When thiospinel nickel cobalt sulfide is calculated with DFT-r2SCAN, the bulk modulus B is 135 GPa. When Fe2B (diiron boride) (No. 70) is calculated with DFT-r2SCAN, the bulk modulus B is 235 GPa. In experiments on Fe2B (I4/mcm), the bulk modulus is 235 GPa (powder, X-ray diffraction in a diamond anvil cell). When BaVO2(SeO3)F (No. 61) is calculated with DFT-r2SCAN, the bulk modulus B is 44 GPa. When Li5Sn2 (R-3m) is calculated with DFT-r2SCAN, the bulk modulus B is 32 GPa. We ran DFT-r2SCAN on Ag2ZnSiO4 (No. 7) and found that its bulk modulus B is 113 GPa. We ran r²SCAN+rVV10 on WMoTeS3 (P3m1) and found that its bulk modulus B is 56 GPa. When Ti2Co2Pt2ZnAl (No. 115) is calculated with DFT-r2SCAN, the bulk modulus B is 187 GPa. We ran r²SCAN+U on CaLaFeTaO6 (No. 7) and found that its bulk modulus B is 157 GPa. When intermetallic Y2Fe5Al5 (No. 47) is calculated with DFT-r2SCAN, the bulk modulus B is 102 GPa. We ran DFT-r2SCAN on intermetallic NbBe3 (No. 166) and found that its bulk modulus B is 159 GPa. When intermetallic Pd3Pt2Cu6 (No. 166) is calculated with DFT-r2SCAN, the bulk modulus B is 189 GPa. When La2Ge2Se (R-3m) is calculated with r²SCAN+rVV10, the bulk modulus B is 70 GPa. We ran DFT-r2SCAN on Sr2ScZn3Sn4 (P-4m2) and found that its bulk modulus B is 52 GPa. When KGe3As3 (Pnma) is calculated with r²SCAN+rVV10, the bulk modulus B is 21 GPa. We ran r²SCAN+rVV10 on the barium palladium arsenide Ba8Pd3As (No. 166) and found that its bulk modulus B is 14 GPa. When the neodymium telluride Nd2Te5 (No. 63) is calculated with r²SCAN+rVV10, the bulk modulus B is 48 GPa. When the barium thulium nickel oxide BaTm2NiO5 (No. 62) is calculated with r²SCAN+U, the bulk modulus B is 150 GPa. When Y3FeZn (C2/m) is calculated with DFT-r2SCAN, the bulk modulus B is 51 GPa. We ran DFT-r2SCAN on intermetallic Ca8Mg2Ga (No. 12) and found that its bulk modulus B is 23 GPa. When BaHfS3 (barium hafnium sulfide) (No. 62) is calculated with DFT-r2SCAN, the bulk modulus B is 80 GPa. When Sr2Sc2Si2O (I4/mmm) is calculated with DFT-r2SCAN, the bulk modulus B is 63 GPa. When the lithium strontium iron nitride LiSr2Fe2N3 (No. 15) is calculated with DFT-r2SCAN, the bulk modulus B is 78 GPa. When Cs2(H3PO4)(SeO4) (P21/c) is calculated with DFT-r2SCAN, the bulk modulus B is 20 GPa. We ran DFT-r2SCAN on the terbium copper aluminum germanide Tb3CuAl3Ge2 (No. 189) and found that its bulk modulus B is 90 GPa. When orthopyroxene-type cobalt metasilicate is calculated with r²SCAN+U, the bulk modulus B is 105 GPa. We ran DFT-r2SCAN on intermetallic Ca3Au2Sn (No. 123) and found that its bulk modulus B is 52 GPa. When intermetallic ThCoSn (No. 189) is calculated with DFT-r2SCAN, the bulk modulus B is 117 GPa. When Cd2Si2AsP3 (No. 5) is calculated with DFT-r2SCAN, the bulk modulus B is 79 GPa. When the yttrium molybdenum oxide Y2MoO6 (No. 15) is calculated with DFT-r2SCAN, the bulk modulus B is 126 GPa. We ran DFT-r2SCAN on SrCa2MgNi (P4/mmm) and found that its bulk modulus B is 28 GPa. When the silver rhodium fluoride Ag3RhF6 (No. 14) is calculated with DFT-r2SCAN, the bulk modulus B is 60 GPa. When BaRuTeO6 (No. 149) is calculated with DFT-r2SCAN, the bulk modulus B is 98 GPa.